Computed values

crystal; space group; theory; volume per atom [Å³/atom]; measured
MgTa2O6; P42/mnm, tetragonal; PBE0; 11.4; volume = 11.38 Å³/atom (diffraction)
ordered Ga0.5Al0.5Sb0.5As0.5; I212121, orthorhombic; r2SCAN+rVV10; 25.6; -